Calculated properties

formula & space group & case & functional & remark & result & expt. \\
\hline
Ga3AlIn2N6 & P31m & - & WC & - & hole effective mass (harmonic mean over directions) 0.373 m₀; energy of mixing ΔE_mix (reference states: GaAlN₂ and GaInN₂, both in space group P3m1) -17.18 meV atom⁻¹ & - \\
Ge₅SiN₈ & Pm & neutral vacancy on the Ge sublattice (site 3 of 5), 28-atom cell & r2SCAN & - & calculated widest gap in the density of states around EF 1.361 eV; calculated E_LUMO − E_HOMO 0.000 eV & - \\
Ba₂SrHfTi₂O₉ & Cmmm & - & MACE-MPA-0 (machine-learned potential) & - & maximum zone-centre phonon frequency ω_max of the modelled cell 783.8 cm⁻¹ & - \\
ZrSn₂(010) surface & Fddd & 12.1 Å film & PBE & - & calculated energy gap 0.00 eV & - \\
hafnium zirconate (HfZrO₄) & Pc & (010) slab, 15.1 Å film & PBEsol & - & electron affinity 3.57 eV & - \\
TiTaNbC3 & P3m1 & Pb substituting for Nb, 1 in 4 & PBE & - & density of states N(E) averaged over approximately EF ± 0.4 eV 0.365 states/eV per atom & - \\
nickel monoaluminide (NiAl) & - & (110) thin film, about 10 Å thick & WC & - & density of states N(E) averaged over approximately EF ± 0.2 eV 0.496 states/eV per atom & - \\
PdNiSi2 & P21/m & neutral Ni interstitial, 32-atom cell, from the pure elements & PBE & - & formation enthalpy 0.12 eV & - \\
Sr₄Bi₂O(100) surface & I4/mmm & 12.6 Å film & MACE-MPA-0+D3(BJ) (machine-learned potential) & - & surface energy 0.81 J m⁻² & - \\
GeSb2Te4 & - & Pb substituting for Sb (site 2 of 2) in a sheet, 25% Pb & PBEsol & - & calculated widest gap in the density of states around EF 0.548 eV; calculated E_LUMO − E_HOMO 0.000 eV & - \\
HgGeSb₂(11-20) surface & R3m & 4.5 Å film & r2SCAN & - & electron affinity 4.44 eV & - \\
TiHfCN & R3m & (11-20) surface, 7.8 Å film & PBEsol & - & average nearest-neighbor distance ⟨dNN⟩ 2.086 Å; extent of the slab's atomic coordinates along the surface normal 6.272 Å; min. internuclear distance 1.994 Å & - \\
Sb3GaSe4Te2 & Cm & sheet, 2 layers & r2SCAN+D3(BJ) & doubtful & ionisation energy 4.81 eV & - \\
Pd₈Sn₃PbGe₄ & Cm & - & PBE & - & ΔEf -0.40 eV atom⁻¹ & - \\
Zr₂CN & R-3m & - & PBE & - & density of states N(E) averaged over approximately EF ± 0.4 eV 0.247 states/eV per atom & - \\
hexagonal lutetium(III) oxide & - & under -1.5% of biaxial strain in the (0001) plane & PBEsol & - & lattice constant a 3.510 Å; lattice constant c 5.814 Å & - \\
CeRuPO & P4/nmm & (100) surface, 6.0 Å film & PBEsol & doubtful & density of states N(E) averaged over approximately EF ± 0.2 eV 1.357 states/eV per atom & - \\
hafnium dioxide (HfO₂) & P4₂/nmc & (100) slab, 3.6 Å film & HSE06@PBE & - & calculated energy gap 5.65 eV & HfO2 (phase not stated): band gap = 5.6 eV (approximate, gate dielectric) \\
ZrO2 & Pca21 & (010) surface, 10.1 Å film & r2SCAN & - & surface energy 1.91 J m⁻² & ZrO2 (monoclinic, P21/c): mean surface energy = 3.4 J/m² (surface enthalpy, anhydrous surface, averaged over facets, calorimetry on nanoparticles) \\
Bi₄Sb₄Se₆Te₅S & Pm & - & PBEsol+D3 & doubtful & hole effective mass (harmonic mean over directions) 0.154 m₀ & - \\
iridium (Ir) & - & neutral Ir self-interstitial, 27-atom cell & r2SCAN & - & density of states N(E) averaged over approximately EF ± 0.4 eV 0.879 states/eV per atom & - \\
In₃GaAs₂Sb₂ & Pm & neutral In self-interstitial, 32-atom cell, from the pure elements & r2SCAN & doubtful: it includes the strain energy of another functional's geometry & formation enthalpy 1.54 eV & - \\
TlBi₂ & P6/mmm & - & PBE & - & mean atomic volume 32.7 Å^3/atom & - \\
MoO3 & P6/mmm & - & PBEsol & doubtful & density of states N(E) averaged over approximately EF ± 0.4 eV 0.120 states/eV per atom & - \\
TaSi₄C₅ & P3m1 & Ga-for-Si substitution (site 4 of 4), 1 in 28 & PBE & - & density of states N(E) averaged over approximately EF ± 0.4 eV 0.199 states/eV per atom & - \\
yttrium orthotantalate (YTaO₄) & I-4m2 & (100) slab, 4.0 Å film & HSE06 & - & electron affinity 2.21 eV & - \\
Ga₂InAl₂N₅ & Cm & - & PBEsol & doubtful & hole effective mass (harmonic mean over directions) 0.800 m₀ & - \\
Ti₂CN(110) surface & P4/mmm & 6.4 Å film & LDA & - & work function Φ 3.86 eV & - \\
Zr₄CoAu & I422 & neutral antisite Co on the Au sublattice, 24-atom cell & PBE & - & average outward relaxation of the first-neighbor shell around the defect -0.106 Å; maximum host-atom displacement 0.138 Å & - \\
CaHfCu₇Hg₃ & Pm & - & PBEsol & - & lattice constant a 4.949 Å; b-axis lattice constant 4.088 Å; lattice constant c 9.700 Å; interaxial angle β in the conventional cell 95.33 ° & - \\
stishovite (silicon(IV) oxide) & P4₂/mnm & P-for-O substitution, 1 in 16 & PBE & - & calculated widest gap in the density of states around EF 1.313 eV; calculated E_LUMO − E_HOMO 0.836 eV & undoped SiO2 (P42/mnm): optical gap = 8.75 eV (single crystal, 290 K, optical absorption threshold) \\
CaZrSi₂(010) surface & Amm2 & 8.2 Å film & r2SCAN & doubtful: it includes the strain energy of another functional's geometry & surface energy 1.61 J m⁻² & - \\